{"formula": "GeN4Si2", "sg": "Pm, No. 6", "case": "S_N defect (site 5 of 8), substituted fraction x = 1/16", "xc": "LDA", "remark": "doubtful: the moment doesn't fit the electron count, so bands are partly filled on this k-mesh", "M_tot per cell [μB]": 0.578, "maximum local spin moment [μB]": 0.133}
{"formula": "PbSnO2", "sg": "P4mm", "case": "sheet, 1 layer", "xc": "LDA", "theoretical energy gap [eV]": 2.7}
{"formula": "GeCrTe3", "case": "sheet", "xc": "PBE", "E_vac − E_VBM [eV]": 5.0}
{"formula": "Li2MgMn3O8", "sg": "R-3m", "case": "neutral Mn vacancy, 28-atom cell, from the pure elements", "xc": "PBE", "E_form [eV]": 8.8}
{"formula": "layered hexagonal AlN", "case": "(10-10) facet, 8.6 Å thin film", "measured": "AlN (F-43m): smallest direct gap 5.93 eV (film, spectroscopic ellipsometry)", "xc": "HSE06@PBE", "theoretical smallest valence-to-conduction band gap at the same k-point [eV]": 2.882}
{"formula": "CdO6Sn2Zn", "sg": "R3, No. 146", "case": "Sb_Sn defect (site 2 of 2), substituted fraction x = 1/8", "xc": "PBE", "lattice constant a [Å]": 5.493, "c-axis lattice parameter [Å]": 14.78, "mean distance between the dopant and its 6 nearest neighbours [Å]": 2.054, "change in cell volume per atom [%]": 1.060}
{"formula": "Hf2NbO8W", "sg": "P1, No. 1", "xc": "PBE", "theoretical density [g/cm^3]": 9.377, "average nearest-neighbor distance ⟨dNN⟩ [Å]": 2.069, "lattice constant a [Å]": 5.096, "b-axis length [Å]": 5.113, "c-axis lattice parameter [Å]": 5.293, "average nearest-neighbor distance around W (CN = 7) [Å]": 2.099}
{"formula": "4H-S2Sn", "case": "sheet, 2 monolayers", "xc": "PBEsol+D3", "average electron effective mass [mₑ]": 0.35}
{"formula": "Si2GeSn", "sg": "P3m1", "case": "neutral H interstitial, 32-atom cell", "xc": "r2SCAN", "density of electronic states g(E) within roughly 0.4 eV on either side of the Fermi level [states/eV per atom]": 0.115}
{"formula": "SbSe4Ta", "sg": "Cm, No. 8", "case": "sheet, 1-layer", "xc": "PBE+D3(BJ)", "average nearest-neighbor distance ⟨dNN⟩ [Å]": 2.628, "thickness between the outermost atoms [Å]": 3.414, "lattice constant a [Å]": 3.525, "b-axis length [Å]": 6.648}
{"formula": "CrN2Na", "sg": "I-42d, No. 122", "case": "neutral V_Na defect, 32-atom cell, μi = μi(pure element)", "xc": "WC", "remark": "doubtful: it includes the strain energy of another functional's geometry", "E_form [eV]": 1.7}
{"formula": "rock salt FNa", "sg": "Fm-3m, No. 225", "case": "neutral H_i defect, 32-site supercell, μ_F at the F-rich limit", "xc": "PBEsol", "E_form [eV]": 3.0}
{"formula": "Al4As5Ga", "sg": "Cm, No. 8", "case": "(010) facet, 4.0 Å thin film", "xc": "r2SCAN", "electron affinity (EA) [eV]": 3.6}
{"formula": "CaCl2", "sg": "Fm-3m, No. 225", "measured": "CaCl2 (Pnnm): formation enthalpy -795.8 kJ/mol, or -2.749 eV/atom", "xc": "LDA", "E_form [eV/atom]": -2.7}
{"formula": "S3SeW2", "sg": "P-3m1, No. 164", "case": "As_S defect (site 2 of 3), 16.7% As-doped", "xc": "PBE+D3(BJ)", "lattice constant a [Å]": 3.178, "c-axis lattice parameter [Å]": 24.80, "mean distance between the dopant and its 3 nearest neighbours [Å]": 2.631, "change in cell volume per atom [%]": 0.377}
{"formula": "Au", "sg": "Fm-3m", "case": "(110) surface, 11.4 Å film", "measured": "Au (Fm-3m): mean surface energy 1.41 J/m² (at melting point, in vacuum, zero creep)", "xc": "PBE", "remark": "doubtful: it includes the strain energy of another functional's geometry", "surface energy per unit area [J/m^2]": 0.9}
{"formula": "Co2Ta", "sg": "Fd-3m, No. 227", "case": "Au_Co defect, substituted fraction x = 1/16", "xc": "PBEsol", "remark": "doubtful", "M_tot per cell [μB]": 2.955}
{"formula": "AlGa2In3P6", "sg": "Cm, No. 8", "case": "N_P defect (site 4 of 6), substituted fraction x = 1/18", "xc": "PBE", "lattice constant a [Å]": 14.88, "b-axis length [Å]": 4.002, "c-axis lattice parameter [Å]": 9.573, "mean distance between the dopant and its 4 nearest neighbours [Å]": 2.197, "change in cell volume per atom [%]": -2.801}
{"formula": "4Hc-TaSe2", "sg": "P63mc", "case": "sheet, 1 layer", "xc": "LDA", "remark": "doubtful: it includes the strain energy of another functional's geometry", "E_form [eV/atom]": -0.8}
{"formula": "GaO3Sc", "sg": "R3c, No. 161", "xc": "r2SCAN", "remark": "doubtful: it includes the strain energy of another functional's geometry", "E_mix (ref. Sc2O3 and Ga2O3, both R-3c) [meV atom⁻¹]": 28.99}
{"formula": "Cd2S2SeZn", "sg": "I-4m2, No. 119", "xc": "PBEsol", "theoretical energy gap [eV]": 0.9}
{"formula": "HgSSeZn", "sg": "R3m, No. 160", "xc": "r²SCAN+D3(BJ)", "cell volume per atom [Å³/atom]": 24}
{"formula": "CoO2Pt", "sg": "R-3m, No. 166", "case": "N_O defect, 25% N-doped", "xc": "RPBE", "M_tot per cell [μB]": 0.634, "maximum local spin moment [μB]": 0.423}
{"formula": "Sr", "sg": "Fm-3m", "case": "(001) surface, 18.0 Å film", "measured": "bulk Sr (fcc, Fm-3m): band gap 0 eV (a metal, no gap)", "xc": "PBE", "theoretical energy gap [eV]": 0.0}